According to HSE, an As2BGa(11-20) slab (P3m1) (7.3 Å thick) has an electron affinity of 3.9 eV.

At the DFT-LDA level, the (100) surface of Ni2MnGa (I4/mmm) (3.7 Å film) shows a density of states within about 0.2 eV of the Fermi level of 0.626 states/eV per atom, a spin polarisation near the Fermi level of -10.59 % and a largest spin moment on one atom of 3.725 μB.

At the GGA-PBEsol level, a C2Ti2V(001) slab (C2/m) (5.5 Å thick) shows a surface energy of 2.7 J/m2.

At the rSCAN level, FeSi (Pm-3m) shows a density of states within about 0.4 eV of the Fermi level of 0.485 states/eV per atom.

According to r²SCAN, a CaCu4P2(001) slab (P4_2/mnm) (7.5 Å thick) has a work function of 4.4 eV.

At the HSE12s level, the (0001) surface of Pd8AuSn6 (R-3) (10.9 Å film) (remark: doubtful) shows a density of states within about 0.2 eV of the Fermi level of 0.334 states/eV per atom.

At the WC level, an Ag2Au3In3(10-11) slab (P6_3/mcm) (11.0 Å thick) shows a density of states within about 0.2 eV of the Fermi level of 0.333 states/eV per atom.

At the HSE level, a Br5InNa4(100) slab (I4/m) (19.2 Å thick) shows an ionization energy of 4.7 eV.

At the HSEsol+SOC level, the (110) surface of TiTaMoRh (F-43m) (11.1 Å film) shows a work function of 4.7 eV.

According to SOGGA, neutral antisite tellurium on the platinum sublattice in Pt3SeTe5 (P31m) (supercell size: 27 atoms, reference: pure elements) (remark: doubtful: it relaxed to a cell whose proportions differ from the given one's by over 8%) has a defect formation energy of 2.0 eV.

At the HSE level, the neutral oxygen vacancy (site 3 of 4) in Gd2O7Si2 (P2_1/c) (cell size N_atoms = 44) shows a calculated widest gap near the Fermi level of 3.881 eV, a calculated gap between filled and empty levels of 3.881 eV, a net spin moment of the cell of 56 μB and a largest spin moment on one atom of 6.929 μB.

At the DFT-LDA level, silicon at the aluminum position (next to 2 As and 2 P) in Al3As2InP2 (P-4m2) (substitution level 1/12) (remark: doubtful) shows a net spin moment of the cell of 0.260 μB and a largest spin moment on one atom of 0.070 μB.

According to HSE, BaBiIn (P3m1) has a calculated band gap of 0.6 eV.

According to HSE, a MgSSe2Zn2(11-20) slab (P3m1) (4.0 Å thick) has an ionization energy of 6.6 eV.

At the GW (G0W0@r2SCAN) level, copper at the mercury position in hexagonal HgO (substitution level 1/12) shows a calculated widest gap near the Fermi level of 2.198 eV and a calculated gap between filled and empty levels of 2.198 eV. Experiment gives undoped HgO (Pnma) a band gap of 2.21 eV (300 K).

According to PBEsol+D3, strontium at the sodium position (site 1 of 2) in Cl6KNa2Sb (R3) (substitution level 1/8) has a net spin moment of the cell of 1 μB and a largest spin moment on one atom of 0.198 μB.

At the MVS level, Mg4NiO5 (C2/m) shows a largest spin moment on one atom of 1.662 μB.

At the rMS-RPBEl level, lanthanum at the barium position in Ag2BaSb2 (Cmme) (substitution level 1/6) (remark: doubtful: it includes the strain energy of another functional's geometry) shows a substitution energy of 0.1 eV.

At the GGA-PBEsol level, a (110) film of YMnAu4 (about 8 Å thick, with Pd for the outermost Au) shows a work function of 4.0 eV.

According to HSE, AcBrO (P4/nmm) has a calculated band gap of 5.5 eV.

According to GGA-PBEsol, niobium at the titanium position (site 1 of 2) in GeO8Ti3 (P-4m2) (substitution level 1/12) has a substitution energy of 1.5 eV.

According to GGA-PBEsol, Al2Cu3GaSe6 (C2) has a bulk modulus of 73 GPa.

At the GGA-PBEsol level, Ge2SSn2Te3 (P-1) shows a calculated band gap of 0.0 eV.

At the HSE level, the (11-20) surface of Ta2RuCoSi2 (R-3m) (3.9 Å film) (remark: doubtful: it includes the strain energy of another functional's geometry) shows a surface energy of 2.0 J/m2.

At the r2SCAN+rVV10 level, the (001) surface of Ni4Au2Sn7 (C2/m) (8.2 Å film) (remark: doubtful: it includes the strain energy of another functional's geometry) shows a surface energy of 1.3 J/m2.

At the HSE level, Al8As4P3Sb (Pm) shows a calculated widest gap near the Fermi level of 1.570 eV and a calculated gap between filled and empty levels of 1.570 eV.

According to HSE, the neutral sulfur vacancy (site 7 of 7) in Bi2Pb3S6 (P-1) (cell size N_atoms = 44) has a calculated widest gap near the Fermi level of 0.694 eV and a calculated gap between filled and empty levels of 0.694 eV.

At the DFT-LDA level, the (11-20) surface of MgSc2Se (R-3m) (7.2 Å film) shows a density of states within about 0.2 eV of the Fermi level of 0.951 states/eV per atom.

At the r2SCAN+SOC level, a PtV(110) slab (P4/mmm) (13.2 Å thick) shows a density of states within about 0.2 eV of the Fermi level of 0.893 states/eV per atom.

At the DFT-LDA level, a CoFe(010) slab (Cmme) (7.9 Å thick) shows a density of states within about 0.2 eV of the Fermi level of 1.239 states/eV per atom, a spin polarisation near the Fermi level of -65.71 % and a largest spin moment on one atom of 2.679 μB.

According to TM, double perovskite Ca2MnO6W (remark: not the ground state) has a largest spin moment on one atom of 4.362 μB. Measurements on Ca2MnO6W (P21/c) find an ordered moment of 4.91 μB (for Mn, 1.9 K, neutron powder diffraction).

According to GGA-PBEsol, cadmium at the silver position in AgCo (P-3m1) (substitution level 1/18) has a density of states within about 0.4 eV of the Fermi level of 0.704 states/eV per atom, a spin polarisation near the Fermi level of -56.96 %, a net spin moment of the cell of 31.03 μB and a largest spin moment on one atom of 1.795 μB.